First-principles data

compound & symmetry & case & method & remark & theoretical direct band gap [eV] & expt. \\
\hline
R8 Sn & R-3 & (11-20) surface, 7.0 Å film, hydrogen-capped & RPBE+D3 & - & 0.863 & bulk Sn (Fd-3m): band gap 0 eV (at an unstated temperature) \\
Nb4SiTe4 & Pbam & ultrathin sheet, 2 layers & HSE06 & doubtful: the step to a band edge, which was taken from another method's bands, may not hold here & 0.221 & - \\
hexagonal-diamond Ge & P63/mmc & (10-10) surface, 10.4 Å film, hydrogen-capped & HSE06 & - & 1.349 & - \\
Sc2CSe & R3m & (11-20) face, 5.7 Å film & PBE & - & 0.735 & - \\
InGaAlP3 & Cm & - & WC & - & 1.606 & - \\
chalcopyrite silver gallium telluride & - & (1 1 0) face, 8.9 Å film & HSE06 & - & 2.115 & bulk AgGaTe2 (chalcopyrite, I-42d): band gap 1.32 eV (300 K) \\
zirconium dioxide & P42/nmc & (1 0 0) face, 9.1 Å film & HSE06 & - & 4.515 & ZrO2 (tetragonal, P42/nmc): smallest direct gap 5.87 eV (film, nanostructure, 5 nm layers in Al2O3 nanolaminate, Al2O3 absorption subtracted, optical transmission and reflection) \\
rutile titanium dioxide & P42/mnm & (1 1 0) face, 16.1 Å film & PBE & - & 1.729 & bulk TiO2 (rutile, P42/mnm): smallest direct gap 3.2 eV \\
ordered SnS1.5Se0.5 & Pm & ultrathin sheet, 1 layer & HSE06 & - & 1.896 & - \\
δ-gallium selenide & P63mc & ultrathin sheet, 1 layer & SCAN & - & 2.540 & GaSe (P63mc): band gap 3.5 eV (film, 1 layer, 77 K, scanning tunnelling spectroscopy) \\
Ga5AlAs6 & Cm & (0 1 0) face, 18.3 Å film & PBE & - & 0.833 & - \\
SnPtS2Se2 & P2/m & - & LDA & - & 0.494 & - \\
InGa4P3As2 & Cm & - & LDA & - & 0.692 & - \\
GaAl2P3 & P3m1 & (11-20) face, 7.7 Å film & revPBE & - & 1.553 & - \\
2H-CdI2 & P-3m1 & sheet, 4 layers & HSEsol & - & 3.396 & CdI2 (P63mc): smallest direct gap 3.8 eV (at an unstated temperature, by optical reflectivity, on a single crystal) \\
alpha-quartz silica & P3221 & (0001) face, 5.5 Å film & HSE06@PBE & - & 5.615 & bulk SiO2 (P42/mnm): optical gap 8.75 eV (single crystal, 290 K, optical absorption threshold) \\
In2Ga3As4Sb & R3m & - & HSE06 & - & 0.269 & - \\
cesium triiodide & Pnma & - & r²SCAN+rVV10 & - & 2.161 & band gap 1.79 eV (single crystal) \\
auric oxide & Fdd2 & (0 1 0) face, 12.8 Å film & HSE06@PBE & doubtful: the step to a band edge, which was taken from another method's bands, may not hold here & 1.185 & - \\
delafossite silver indium oxide & R-3m & (11-20) face, 4.9 Å film & HSEsol & - & 1.786 & bulk AgInO2 (3-layer polytype, R-3m): smallest direct gap 3.0 eV (powder, diffuse reflectance) \\
InGa2As2Bi & P3m1 & (11-20) face, 8.6 Å film & PBE+D3(BJ) & - & 0.532 & - \\
rock-salt quicklime & Fm-3m & (0 0 1) face, 7.2 Å film & HSE06@PBE & - & 4.249 & bulk CaO (NaCl type, Fm-3m): smallest direct gap 6.88 eV (single crystal, 2 K, direct gap at X point) \\
SnGeS2Se2 & Pm & ultrathin sheet, 1 layer & rev-vdW-DF2 & - & 0.397 & - \\
GaAlAsSb & P3m1 & (11-20) face, 8.5 Å film & r²SCAN+D3(BJ) & - & 1.437 & - \\
Mg4Sb2O & I4/mmm & - & r²SCAN & - & 1.252 & - \\
monoclinic gallium telluride & - & ultrathin sheet, 2 layers & HSE06@PBE & - & 1.518 & GaTe (C2/m): band gap 1.67 eV (nanostructure, 4 layers, room-temperature photoluminescence peak) \\
LiBaBi & P-6m2 & (11-20) face, 9.7 Å film & PBEsol & - & 0.164 & - \\
GaAlS3 & Cc & - & r²SCAN & - & 2.785 & - \\
ordered GeS0.5Se0.5 & Pmc21 & ultrathin sheet, 2 layers & LAK & - & 1.737 & bulk GeS0.5Se0.5 (alloy, Pnma): smallest direct gap 1.38 eV (polarised absorption and photoreflectance) \\
wurtzite cadmium selenide & P63mc & (10-10) face, 3.8 Å film & WC & - & 1.714 & bulk CdSe (P63mc): band gap 1.74 eV (300 K) \\
SnSi2 & P-3m1 & - & HSE06 & - & 0.582 & - \\
SnSSe & P2/m & ultrathin sheet, 1 layer & PBE0 & - & 2.376 & - \\